First-principles data

With MACE-MPA-0 (machine-learned potential), we obtain for CdSn$_{2}$SeTe$_{2}$ (P2$_{1}$/m) a heat of formation of -0.35 eV per atom.
Calculations on Pb$_{2}$SSe (R-3m) with GGA-PBEsol yield a heat of formation of -0.54 eV per atom.
With GGA-PBEsol, we obtain for Sb$_{2}$SeSI$_{2}$ (Pmn2$_{1}$) a heat of formation of -0.42 eV per atom.
With PET-OMAD-S+D3(BJ) (machine-learned potential), we obtain for AgAlSSe (Cc) a heat of formation of -0.64 eV per atom.
Calculations on AgO (P4$_{2}$/mmc) with GGA-PBE (remark: doubtful: it includes the strain energy of another functional's geometry) yield a heat of formation of -0.09 eV per atom. In experiments on Ag2O2 (P21/c), the formation enthalpy is -5.8 kcal/mol (298 K).
With GGA-PBEsol, we obtain for SrBa$_{3}$Si$_{4}$N$_{8}$ (Cm) a heat of formation of -1.29 eV per atom.
Calculations on a sheet of WMoSe4 (C2/m) (1 layer) with r²SCAN+D3(BJ) yield a heat of formation of -0.60 eV per atom.
Calculations on PbBr$_{2}$ (R-3m) with DFT-LDA (remark: doubtful: it includes the strain energy of another functional's geometry) yield a heat of formation of -1.11 eV per atom. When PbBr2 (Pnma) is measured, the formation enthalpy is -278.7 kJ/mol, or -0.9628 eV/atom (standard enthalpy quoted from a thermochemical table).
With WC, we obtain for TiO$_{2}$ (P3$_{1}$21) (remark: doubtful: it includes the strain energy of another functional's geometry) a heat of formation of -2.98 eV per atom. Experimentally, TiO2 (TiO2 type) has a formation enthalpy of -945 kJ/mol.
Calculations on AlY$_{2}$InN$_{4}$ (P3m1) with RPBE (remark: doubtful: it includes the strain energy of another functional's geometry) yield a heat of formation of -0.95 eV per atom.
With GGA-PBEsol, we obtain for GaSc$_{4}$N$_{5}$ (C2/m) a heat of formation of -1.68 eV per atom.
Calculations on YInO3 (R32) with r²SCAN (remark: doubtful: it includes the strain energy of another functional's geometry) yield a heat of formation of -2.81 eV per atom.
Calculations on Zr3SnSi4S2O14 (Pm) with DFT-LDA yield a heat of formation of -2.88 eV per atom.
Calculations on Ag$_{8}$NaK$_{3}$S$_{6}$ (Cm) with PET-OMAD-S (machine-learned potential) yield a heat of formation of -0.47 eV per atom.
With PET-MAD-S 1.6 (machine-learned potential), we obtain for Al$_{4}$BAs$_{4}$Sb (Cm) a heat of formation of -0.32 eV per atom.
With r²SCAN, we obtain for AlGa$_{2}$In$_{2}$As$_{5}$ (Cm) (remark: doubtful: it includes the strain energy of another functional's geometry) a heat of formation of -0.45 eV per atom.
With GGA-PBEsol, we obtain for Zn$_{4}$MgSeTe$_{4}$ (Imm2) (remark: doubtful: it includes the strain energy of another functional's geometry) a heat of formation of -0.42 eV per atom.
Calculations on Ga$_{3}$InZn$_{2}$O$_{8}$ (Cm) with GGA-PBE yield a heat of formation of -1.66 eV per atom.
With PET-MAD-S 1.6 (machine-learned potential), we obtain for a sheet of Pt3Se5S (R3) (1 layer) (remark: doubtful: it includes the strain energy of another functional's geometry) a heat of formation of -0.43 eV per atom.
Calculations on Nb$_{2}$Ta$_{3}$C$_{5}$ (I4/mmm) with GGA-PBEsol (remark: doubtful: it includes the strain energy of another functional's geometry) yield a heat of formation of -0.65 eV per atom.
Calculations on WNbSe$_{4}$ (Cm) with PBE+D3(BJ) yield a heat of formation of -0.70 eV per atom.
With GGA-PBE, we obtain for TiZrN$_{2}$ (Pmmn) (remark: doubtful: it includes the strain energy of another functional's geometry) a heat of formation of -1.90 eV per atom.
With GGA-PBEsol, we obtain for GeCSi$_{10}$ (Cm) (remark: doubtful: it includes the strain energy of another functional's geometry) a heat of formation of 0.13 eV per atom.
Calculations on Cd$_{3}$S$_{2}$Se (C2/m) with r²SCAN yield a heat of formation of -0.68 eV per atom.
Calculations on LN-type SnZnO$_{3}$ with GGA-PBEsol yield a heat of formation of -1.63 eV per atom.
With GGA-PBEsol, we obtain for Ta4Nb2CN5 (Pm) a heat of formation of -1.41 eV per atom.
With PW91, we obtain for a sheet of Ga6Se3Te2S (remark: doubtful: it includes the strain energy of another functional's geometry) a heat of formation of -0.52 eV per atom.
With RPBE, we obtain for Cd$_{3}$SSe$_{2}$ (P-3m1) (remark: doubtful: it includes the strain energy of another functional's geometry) a heat of formation of -0.46 eV per atom.
With PET-MAD-S 1.6 (machine-learned potential), we obtain for Mo$_{2}$SeTe$_{3}$ (Pm) (remark: doubtful: it includes the strain energy of another functional's geometry) a heat of formation of -0.35 eV per atom.
Calculations on Bi$_{5}$SbTe$_{9}$ (Cm) with SevenNet-l3i5+D3(BJ) (machine-learned potential) yield a heat of formation of -0.23 eV per atom.
With GGA-PBEsol, we obtain for TiNbSi4 (F222) a heat of formation of -0.67 eV per atom.
With r²SCAN, we obtain for NbTaAsP (Imm2) a heat of formation of -0.88 eV per atom.